formula, space group, system, theory, remark, mean atomic volume [Å³ per atom], expt.
PbHg3S2Se2, Pmm2, Amm2 ordering, HSE06, -, 30.1, -
NaCdI3, R-3, -1% (0001) biaxial strain, PBEsol, -, 35.3, -
rock-salt ScP, Fm-3m, -, PET-OMAD-S (machine-learned potential), -, 18.0, volume = 18.74 Å³/atom (diffraction)
ZnSnAsP, I2_12_12_1, under uniaxial strain of +3.6% in the [100] direction, HSE06, -, 24.3, -
KAlSe2, I-42d, 6 GPa, HSE06, -, 24.3, -
InB4P5, R3m, -, r2SCAN, -, 14.3, -
MgSc3Pt2, P4/mmm, -, MS-PBEl, -, 19.4, -
HfMoNiGa5, Pmm2, -, SevenNet-l3i5 (machine-learned potential), -, 15.5, -
Ag7Zn3, C2/m, -, HSE06, -, 16.8, -
GeZrO3, Pm-3m, -, r2SCAN, -, 13.9, -
Ba2N6BrCl, Pm, -, PET-MAD-S 1.6 (machine-learned potential), -, 20.1, -
V2IrNi2Si4, P3m1, -, SCAN+rVV10, -, 14.0, -
CuGaTeS, Cc, +1% biaxial strain in the (001) plane, HSE06, -, 23.1, -
Sr4Li3AgTe4F4, I-42m, -, MACE-MPA-0 (machine-learned potential), -, 22.7, -
Lu2Mo2C3, C2/m, -1.5% (001) biaxial strain, r2SCAN, -, 13.8, -
FeGaAl, I4mm, 6 GPa, PBEsol, -, 12.1, -
MnFe8Ni3, Pmmm, 10 GPa, PBEsol, -, 10.6, -
TiAl3Cu12, Fmm2, under uniaxial strain of -1% in the [100] direction, EAM (force field), doubtful: it relaxed to a cell whose proportions differ from the given one's by over 8%, 13.3, -
Ir3Si, Fm-3m, -, PBEsol, -, 14.0, -
K5AgO2Se, P4/mmm, -1% uniaxial strain along [001], PBEsol, -, 27.7, -
C8H18N4O6, P21/c, at 0.5 GPa, rVV10, -, 7.9, "C8H18N4O6 (P21/c) at ambient pressure: volume = 8.67 Å³/atom (100 K, diffraction)"
Ba2HfTaO6, P4/mmm, +2% biaxial strain in the (110) plane, MACE-MPA-0 (machine-learned potential), -, 14.9, -
Ga5N2P3, R3m, -, PBEsol, -, 16.4, -
NbSe2 (niobium diselenide), I4_1/a, -, PBEsol, -, 22.9, NbSe2 (P-6m2): volume = 21.56 Å³/atom (diffraction)